First-principles data

B20 AlPt, neutral nitrogen interstitial, 32-atom supercell
functional: r2SCAN
N(E) within ~0.4 eV of E_F: 0.187 states/eV per atom

HgZnSeTe (space group R3m), (11-20) surface, 8.6 Å film
functional: r2SCAN
ionization energy: 5.57 eV

trigonal Cs₃Sb₂Br₉
functional: PBE
atomic volume: 40.8 Å³/atom
experimental value: volume 37.80 Å³/atom (diffraction)

Zn₅S₄Se (space group Cm)
functional: PBEsol
harmonic mean of the directional hole effective masses: 0.351 m_0
G_VRH: 33.37 GPa
VRH-averaged elastic modulus E: 87.32 GPa
Poisson's ratio from the Hill-averaged bulk and shear moduli: 0.308
isotropic aggregate V_P: 5.191 km s⁻¹

Cu₂Th (space group P6/mmm), (112̄0) facet, 10.8 Å thick
functional: r2SCAN
N(E) within ~0.2 eV of E_F: 0.804 states/eV per atom

PdSi, (100) film, ≈11 Å thick, Si → Al substitution at the outermost Si sites
functional: PBE
N(E) within ~0.2 eV of E_F: 0.468 states/eV per atom

corundum-type Ti2O3 (space group R-3c), (0001) surface, 9.3 Å film
functional: LDA
work function: 3.41 eV
experimental value: Ti2O3 (R-3c): work function 3.9 eV (single crystal, (10-12) face, UHV cleaved)

tetragonal YOCl
functional: PBEsol
atomic volume: 16.4 Å³/atom
experimental value: volume 16.75 Å³/atom (diffraction)

ZrSi₂ (space group C2/c)
functional: PBEsol
N(E) within ~0.4 eV of E_F: 0.247 states/eV per atom

NbAlAs₂Br₂ (space group Pm)
functional: PBE+D3(BJ)
remark: doubtful: the gap is so narrow that the bands may be inverted
electron effective mass m*: 0.49 m_0

Nb2Br7Cl (space group Cm)
functional: PBE+D3(BJ)
calculated E_g: 0.79 eV

thortveitite-type In₂Si₂O₇
functional: PBEsol
atomic volume: 12.1 Å³/atom
experimental value: volume 11.89 Å³/atom (300 K, diffraction)

Mo₄NbTaP₆ (space group Cm), arsenic substitutional on phosphorus (site 2 of 3), 1/12 substitution
functional: PBEsol
N(E) within ~0.4 eV of E_F: 0.430 states/eV per atom

AlGa₂N₃ (space group Cm), neutral gallium vacancy (site 1 of 4), pure-element reservoirs, 24-atom supercell
functional: PBE+D3(BJ)
remark: doubtful: it includes the strain energy of another functional's geometry
formation energy: 7.43 eV

Nb₆O₃Si₂C (space group C2)
functional: PBEsol
N(E) within ~0.4 eV of E_F: 0.459 states/eV per atom
largest normal-mode wavenumber at the simulation cell's Brillouin-zone center: 584.0 cm⁻¹

15R-SiC
functional: B3LYP
calculated widest gap in the density of states around E_F: 3.619 eV
calculated energy separation between the highest filled and lowest empty states: 3.619 eV
experimental value: band gap 3.0 eV (15R, indirect)

omega-Ti, (112̄0) facet, 11.4 Å thick
functional: PBE
work function: 4.37 eV
experimental value: Ti (hcp, P63/mmc): work function 4.33 eV

Al₂Ga₂N₃As (space group P3m1)
functional: LAK
N(E) within ~0.4 eV of E_F: 0.100 states/eV per atom

Hf2N2S (space group Immm), neutral S vacancy, 25-atom cell
functional: PBE0@PBE
calculated energy separation between the highest filled and lowest empty states: 1.798 eV

HfTe2 (space group P-3m1), sheet, 1 layer
functional: optB88-vdW
N(E) within ~0.2 eV of E_F: 0.155 states/eV per atom

Mo₂SSe₃ (space group P2₁/m), sheet, thickness of 2 layers
functional: SevenNet-l3i5+D3(BJ) (machine-learned potential)
cleaving energy: 0.48 J/m^2

NiZr₂ (space group I4/mcm), neutral nickel vacancy, supercell of 24 atoms, under nickel-rich conditions
functional: PBE
remark: doubtful: it includes the strain energy of another functional's geometry
formation energy: 1.71 eV

PbCoTh (space group P6̄2m)
functional: PBEsol
N(E) within ~0.4 eV of E_F: 0.528 states/eV per atom

β-InSe
functional: PBE+D3(BJ)
lattice constant a: 4.033 angstrom
lattice constant c: 16.76 angstrom
experimental value: a = 4.005, c = 16.66 Å (beta polytype, hexagonal, single crystal, X-ray diffraction)